DFT results

tetragonal niobium gold silicide (Nb<sub>5</sub>Au<sub>2</sub>Si) (space group I4/mcm) was studied in PBE, where its net spin moment equals 0.00 μ_B/atom.
Within the learned potential PET-OMATPES, at its own relaxed structure and not DFT's, Sr7Fe2Se10 (space group P-3m1) is found to have a volume V after geometry optimisation with a machine-learned force field of 29.09 Å³ per atom, a MLFF-predicted E<sub>form</sub> after MLFF relaxation of -1.768 eV atom⁻¹ and a MLIP energy above competing phases (MLIP-relaxed structures) of 51 meV/atom.
Within PBE, monoclinic silver oxide (AgO) (space group C2/m) is found to have a density of 7.13 g/cm^3, an energy above the convex hull of competing phases of 50 meV/atom, an atomization energy per atom of 2.87 eV atom⁻¹ and a density of states at the Fermi energy of 0.26 per eV per atom. Experiment gives AgO (P21/c) a density of 7.5 g/cm³ (298 K).
Hf2Co (space group I4/mcm) was studied in PBE, where its bulk modulus K equals 134 GPa.
Within r2SCAN, rhombohedral vanadium tungsten carbide (VW<sub>3</sub>C<sub>4</sub>) (space group R3m) is found to have a maximum on-site magnetic moment of 0.62 Bohr magnetons, a μ<sub>0M</sub> of 0.11 T, an absolute value of the spin polarization at E<sub>F</sub> of 63 % and a ferromagnetic stabilization energy relative to the lowest competing magnetic order of 4 meV per magnetic atom.
FeMoO4Cl (space group P4/nmm) was studied in PBE, where its V/N equals 18.7 Å³ per atom. In the lab, FeMoO4Cl (P4/nmm) shows a volume of 16.24 Å³/atom (diffraction).
monoclinic manganese iron fluoride (MnFe<sub>3</sub>F<sub>12</sub>) (space group C2/c) was studied in r2SCAN+U, where its V/N equals 12.6 Å³ per atom.
CoICl (space group Cc) was studied in r2SCAN+U+rVV10, where its ΔE<sub>f</sub> equals -0.61 eV atom⁻¹.
monoclinic lithium silver fluoride (LiAgF<sub>4</sub>) (space group C2/c) was studied in HSE06, where its calculated direct band gap equals 3.52 eV.
Within PBE, monoclinic Ca<sub>3</sub>Ge<sub>4</sub>B<sub>12</sub> (space group P2/m) is found to have a net spin moment of 0.00 μ_B/atom.
Within PBE, hexagonal intermetallic CeCoGa (space group P-62m) is found to have a net spin moment of 0.00 μ_B/atom.
Within PBE, double perovskite Ba<sub>2</sub>LuRuO<sub>6</sub> is found to have a net spin moment of 0.00 μ_B/atom.
Within r2SCAN+U, cubic radium gadolinium tungsten oxide (Ra<sub>2</sub>GdWO<sub>6</sub>) (space group Fm-3m) (remark: the magnetic order is undecided) is found to have a net spin moment of 0.00 μ_B/atom.
tetragonal Na<sub>2</sub>Mn<sub>2</sub>OS<sub>2</sub> (space group I4/mmm) was studied in r2SCAN+rVV10, where its ΔE<sub>f</sub> equals -1.44 eV atom⁻¹.
Within HSE06, LiAgF2 (space group R-3m) is found to have a V/N of 12.4 Å³ per atom.
Within r2SCAN, cubic indium molybdenum sulfide (InMo<sub>4</sub>S<sub>8</sub>) (space group F-43m) is found to have a ΔE<sub>f</sub> of -0.89 eV atom⁻¹.
Within HSE06, orthorhombic cesium gold oxide (Cs<sub>5</sub>Au<sub>3</sub>O<sub>2</sub>) (space group Pbam) is found to have a calculated bandgap energy of 1.82 eV.
Within r2SCAN+rVV10, the (111) face of cubic scandium osmium antimonide (ScOs<sub>2</sub>Sb) (space group Fm-3m) is found to have a surface formation energy of 2.38 J/m².
Within HSE06, SnHgNa$_2$Te$_4$ (space group I$\bar{4}$2m, no. 121) is found to have a V/N of 31.6 Å³ per atom.
Within r2SCAN+rVV10, monoclinic U<sub>2</sub>O<sub>3</sub>Cl<sub>4</sub> (space group C2/m) (remark: the magnetic order is undecided) is found to have a net spin moment of 0.22 μ_B/atom.
TlCaI3 (space group Cmcm) was studied in HSE06, where its calculated direct band gap equals 4.23 eV.
Within r2SCAN+U, monoclinic CrO(SO<sub>4</sub>) (space group Cm) is found to have a density of 3.18 g/cm^3.
Within PBE, tetragonal ThSbAs (space group P4/nmm) is found to have a net spin moment of 0.00 μ_B/atom.
Within PBE, Sr2YNbO6 (space group P21/c) is found to have a density of 5.24 g/cm^3, an energy above the convex hull of competing phases of -12 meV/atom and an atomization energy per atom of 6.42 eV atom⁻¹.
Within r2SCAN+U, BeFe2O4 (space group Pnma) is found to have a V/N of 9.4 Å³ per atom.
Within r2SCAN, tetragonal intermetallic TiCrBe<sub>2</sub> (space group P4/mmm) is found to have a density of 4.19 g/cm^3, an energy above the convex hull of competing phases of 204 meV/atom, an atomization energy per atom of 3.94 eV atom⁻¹ and a density of states at the Fermi energy of 0.46 per eV per atom.
PtC2O2Cl2 (space group Cmcm) (gap: HSE06, wavelength: 589, thickness: 500) was studied in r2SCAN+D4 with independent particles and HSE06's gap, where its high-frequency dielectric constant ε<sub>∞</sub> in the independent-particle approximation equals 3.16.
rhombohedral K<sub>2</sub>Pb(SO<sub>4</sub>)<sub>2</sub> (space group R-3m) was studied in HSE06, where its net spin moment equals 0.00 μ_B/atom.
triclinic potassium gold tin sulfide (K<sub>2</sub>Au<sub>2</sub>SnS<sub>4</sub>) (space group P-1) was studied in r2SCAN+rVV10, where its ΔE<sub>rxn</sub> for S(s) loss equals 0.42 eV per S atom and its first-stage gravimetric sulfur release capacity equals 4.5 %.
vacancy-ordered double perovskite Rb<sub>2</sub>TiCl<sub>6</sub> was studied in r2SCAN+rVV10, where its density equals 3.00 g/cm^3, its energy above the convex hull of competing phases equals -123 meV/atom and its atomization energy per atom equals 3.80 eV atom⁻¹. Measurements on Rb2TiCl6 (Fm-3m) find a density of 2.92 g/cm³ (298 K).
Within r2SCAN, tetragonal barium silver copper sulfide (BaAgCuS<sub>2</sub>) (space group I-4m2) is found to have a ΔE<sub>f</sub> of -1.01 eV atom⁻¹.
Within r2SCAN, orthorhombic intermetallic Ti<sub>3</sub>PdPt<sub>2</sub>Sn<sub>3</sub> (space group Imm2) is found to have a ΔE<sub>f</sub> of -0.83 eV atom⁻¹.